Calculated properties

According to DD-RSH-CAM, CdZn4S5 (Cm) has a calculated largest eigenvalue gap in the neighborhood of the Fermi level of 3.574 eV and a calculated energy gap between occupied and unoccupied states of 3.574 eV. As measured, CdZn4S5 (alloy, F-43m) has a band gap of 3.25 eV (film, 190 nm, optical absorption).
According to HSE06, Vac(Li)⁰ (4-fold site) in Li3Tl2Br5 (C2/m) (supercell of 30 atoms) has a calculated largest eigenvalue gap in the neighborhood of the Fermi level of 3.919 eV and a calculated energy gap between occupied and unoccupied states of 0.000 eV.
At the revPBE0 level, a neutral Na vacancy in NaTaN2 (I-42d) (32-atom cell) (remark: doubtful: the run may have ended in a false, metastable or unconverged electronic or spin state) shows a calculated largest eigenvalue gap in the neighborhood of the Fermi level of 3.512 eV, a calculated energy gap between occupied and unoccupied states of 0.000 eV and a maximum local spin moment of 0.166 μ_B.
At the HSE06 level, barium carbide (C2/c) shows a calculated largest eigenvalue gap in the neighborhood of the Fermi level of 3.252 eV and a calculated energy gap between occupied and unoccupied states of 3.252 eV.
At the RS-DDH level, Cs2Li3GaO4 (Ibam) shows a calculated largest eigenvalue gap in the neighborhood of the Fermi level of 6.731 eV and a calculated energy gap between occupied and unoccupied states of 6.731 eV.
According to PBEsol+D3(BJ), Vac(S)⁰ (site 3 of 8) in HgZn3S4 (Pm) (supercell of 32 atoms) has a calculated largest eigenvalue gap in the neighborhood of the Fermi level of 1.434 eV and a calculated energy gap between occupied and unoccupied states of 1.434 eV.
According to r²SCAN, Ge(As) in Al3AsSb2 (I-4m2) (on 1 of 9 sublattice sites) has a calculated largest eigenvalue gap in the neighborhood of the Fermi level of 1.202 eV and a calculated energy gap between occupied and unoccupied states of 0.000 eV.
At the DSH level, strontium aluminum niobate (Fm-3m) shows a calculated largest eigenvalue gap in the neighborhood of the Fermi level of 5.797 eV and a calculated energy gap between occupied and unoccupied states of 5.797 eV.
At the HSE06 level, S(Cl) (4-fold site) in RbLiCl2 (Cmcm) (on 1 of 24 sublattice sites) shows a calculated largest eigenvalue gap in the neighborhood of the Fermi level of 3.221 eV, a calculated energy gap between occupied and unoccupied states of 2.077 eV, a total magnetic moment per cell of 1 μ_B and a maximum local spin moment of 0.668 μ_B.
At the vdW-DF-cx level, ilmenite-type zinc metatitanate (R-3) shows a calculated largest eigenvalue gap in the neighborhood of the Fermi level of 3.031 eV and a calculated energy gap between occupied and unoccupied states of 3.031 eV. In the lab, ZnTiO3 (R-3) shows a band gap of 3.06 eV.
According to HISS, mercury telluride (F-43m) has a calculated largest eigenvalue gap in the neighborhood of the Fermi level of 0.332 eV and a calculated energy gap between occupied and unoccupied states of 0.332 eV. As measured, it has a band gap of 0.0 eV (300 K).
According to HSE06, Se(S)⁰ (site 1 of 2) in Pb6S2Se3Te (P3m1) (supercell of 36 atoms) has a calculated largest eigenvalue gap in the neighborhood of the Fermi level of 0.851 eV and a calculated energy gap between occupied and unoccupied states of 0.851 eV.
At the HISS level, As substituting for O (site 1 of 3) in BaTiV2O8 (C2/m) (1 in 32) shows a calculated largest eigenvalue gap in the neighborhood of the Fermi level of 1.559 eV, a calculated energy gap between occupied and unoccupied states of 1.001 eV, a total magnetic moment per cell of 1 μ_B and a maximum local spin moment of 0.599 μ_B.
According to r2SCAN+D3(BJ)-ATM, Ge substituting for Al (site 3 of 3) in In4GaAl3P8 (Pm) (1 in 6) (remark: doubtful: the moment doesn't fit the electron count, so bands are partly filled on this k-mesh) has a calculated largest eigenvalue gap in the neighborhood of the Fermi level of 0.239 eV and a calculated energy gap between occupied and unoccupied states of 0.000 eV.
According to DD-r2SCANH, Au(Si) in stishovite (silica) (on 1 of 16 sublattice sites) (remark: doubtful) has a calculated largest eigenvalue gap in the neighborhood of the Fermi level of 3.821 eV. Measurements on undoped SiO2 (P42/mnm) find an optical gap of 8.75 eV (single crystal, 290 K, optical absorption threshold).
At the TM level, Ca4LuB3O10 (Cm) shows a calculated largest eigenvalue gap in the neighborhood of the Fermi level of 4.355 eV and a calculated energy gap between occupied and unoccupied states of 4.355 eV.
At the HSE06 level, InAl5P2As4 (P1) shows a calculated largest eigenvalue gap in the neighborhood of the Fermi level of 2.311 eV and a calculated energy gap between occupied and unoccupied states of 2.311 eV.
At the HSE06 level, Li4SrBi2 (R-3m) shows a calculated largest eigenvalue gap in the neighborhood of the Fermi level of 0.952 eV and a calculated energy gap between occupied and unoccupied states of 0.952 eV.
According to r2SCAN+D3(BJ), antimony sulfoiodide (C2/m) has a calculated largest eigenvalue gap in the neighborhood of the Fermi level of 1.636 eV and a calculated energy gap between occupied and unoccupied states of 1.636 eV. Experiment gives SbSI (phase not stated) an optical gap of 1.95 eV (single crystal, light polarized perpendicular to spontaneous polarization, optical absorption).
According to HSE06, Vac(Be)⁰ in BeCdSe2 (P-4m2) (supercell of 32 atoms) has a calculated largest eigenvalue gap in the neighborhood of the Fermi level of 2.421 eV and a calculated energy gap between occupied and unoccupied states of 0.000 eV.
At the GW (G0W0@r2SCAN) level, S(O) (site 3 of 6) in CdSn3Zn2O6 (Pm) (on 1 of 12 sublattice sites) shows a calculated largest eigenvalue gap in the neighborhood of the Fermi level of 0.959 eV and a calculated energy gap between occupied and unoccupied states of 0.959 eV.
At the LDA level, CaHe2ZrF6 (Fm-3m) shows a calculated largest eigenvalue gap in the neighborhood of the Fermi level of 6.888 eV and a calculated energy gap between occupied and unoccupied states of 6.888 eV.
According to HSE06, Mn substituting for Li in LiH2AsOF6 (Imma) (1 in 4) has a calculated largest eigenvalue gap in the neighborhood of the Fermi level of 1.886 eV, a calculated energy gap between occupied and unoccupied states of 1.713 eV, a total magnetic moment per cell of 4 μ_B and a maximum local spin moment of 4.380 μ_B.
At the PBEsol+D3(BJ) level, Li(Se)⁰ in RbLiSe (P4/nmm) (supercell of 24 atoms) shows a calculated largest eigenvalue gap in the neighborhood of the Fermi level of 0.890 eV and a calculated energy gap between occupied and unoccupied states of 0.000 eV.